Computed values

formula & symmetry & case & theory & remark & result & measured \\
\hline
Sc$_{3}$Y$_{2}$N$_{5}$ & #166 & - & GGA-PBE & - & volume per atom 12.8 Å³/atom & - \\
Nb$_{2}$ZrPb$_{3}$O$_{9}$ & #65 & biaxial ε$_{∥}$ = +2.4%, (001) plane & r²SCAN & doubtful & E$_{strain}$ 17.34 meV/atom & - \\
RbI & #194 & relaxed at 1 GPa from wurtzite & GGA-PBE & - & lowest ω$_{opt}$(Γ) (< 0 if imaginary) 21.56 1/cm; mean clamped-ion dielectric constant 2.415 & RbI (rock-salt, Fm-3m) at ambient pressure: electronic permittivity = 2.63 (square of optical refractive index) \\
Zr$_{3}$HfSe$_{8}$ & #164 & biaxial ε$_{∥}$ = +0.5%, (0001) plane & PBE+D3(BJ) & - & E$_{strain}$ 0.479 meV/atom; direction-averaged in-plane stress σ$_{ip}$ (positive for tension) 0.665 GPa & - \\
NbTiN2 & P-6m2 & - & PET-OMat-S (machine-learned potential) & without LO-TO splitting & highest optical phonon frequency at Γ 614 1/cm & - \\
SnSi3C2Ge2 & Pm & - & optB88-vdW & - & electronic DOS in a window of about ±0.2 eV centered on the Fermi energy 0.275 states/eV per atom & - \\
AlScIn$_{2}$O$_{6}$ & #187 & - & r²SCAN & - & calculated band-gap energy 2.89 eV & - \\
TiYSO$_{6}$ & #149 & - & MACE-MPA-0 (machine-learned potential) & - & C$_{44}$ 61.59 GPa & - \\
CdI2-type MgBr$_{2}$ & - & biaxial ε$_{∥}$ = +1%, (0001) plane & PET-MAD-S 1.6+D3(BJ) (machine-learned potential) & - & E$_{strain}$ 1.283 meV/atom; direction-averaged in-plane stress σ$_{ip}$ (positive for tension) 0.762 GPa & - \\
InS & #216 & 1.5 GPa & PBE+D3(BJ) & - & volume per atom 29.1 Å³/atom & InS (Pnnm) at ambient pressure: volume = 23.29 Å³/atom (diffraction) \\
Pt2CuAl & P4/mmm & -1.5% uniaxial strain along [110] & GGA-PBEsol & - & volume per atom 13.6 Å³/atom & - \\
Ni$_{3}$PtSi$_{4}$ & #6 & biaxial ε$_{∥}$ = +0.75%, (001) plane & r²SCAN & - & calculated band-gap energy 0.00 eV & - \\
cubic double perovskite TaGaSr$_{2}$O$_{6}$ & - & biaxial ε$_{∥}$ = +1%, (110) plane & HSE06@PBE & - & calculated direct band gap 5.766 eV & - \\
Cr$_{2}$Rh$_{3}$NaO$_{8}$ & #160 & - & r²SCAN & - & net spin moment 0.00 μB per atom & - \\
Ge$_{2}$SbGaTe$_{5}$ & #156 & biaxial ε$_{∥}$ = -1.5%, (0001) plane & rev-vdW-DF2 & - & lattice parameter a 4.132 Å; length of lattice vector c 17.04 Å; density 6.425 g/cm^3; average nearest-neighbor distance 2.912 Å; shortest bond length from Ga to its first coordination sphere 2.763 Å; largest Ga–ligand distance in the first coordination shell 3.084 Å & - \\
ZrO2 & Pca21 & - & GW (G0W0@PBE) & - & calculated band-gap energy 5.36 eV & ZrO2 (P21/c): band gap = 5.5 eV \\
ZnMgTe$_{2}$ & #115 & - & GGA-PBE & - & calculated band-gap energy 1.64 eV & - \\
NiCoFeMn & #25 & biaxial ε$_{∥}$ = -0.8%, (001) plane & r2SCAN+rVV10 & - & electronic DOS in a window of about ±0.2 eV centered on the Fermi energy 0.725 states/eV per atom; ⟨v$_{F}$⟩ 3.326 10⁵ m/s; degree of spin polarisation around E$_{F}$ -44.95 %; maximum site-projected spin moment 3.236 μB & - \\
Ga5AlN6 & R3 & - & PET-OMat-S (machine-learned potential) & - & E$_{f}$ -0.67 eV/atom & - \\
InCuSe$_{2}$ & - & 2D sheet & PET-MAD-S 1.6+D3(BJ) (machine-learned potential) & - & E$_{f}$ -0.26 eV/atom & - \\
LuLaO$_{3}$ & #156 & applied [0001]–[1$\bar{1}$00] shear of +2.25% & GGA-PBE & - & total (electronic + ionic) dielectric constant 23.5 & unstrained LuLaO3 (perovskite, Pnma): static permittivity = 22 (single crystal) \\
Cu$_{2}$NF & #115 & 5 GPa & PBE+D3(BJ) & - & electronic DOS in a window of about ±0.2 eV centered on the Fermi energy 0.307 states/eV per atom; ⟨v$_{F}$⟩ 3.653 10⁵ m/s & - \\
ZnSnO$_{2}$ & #99 & - & GGA-PBE & - & calculated band-gap energy 1.49 eV & - \\
KBr & Pm-3m & - & r²SCAN & - & melting temperature T$_{m}$ 570.1 K & KBr (fcc, Fm-3m): melting point = 734 °C, or 1007 K \\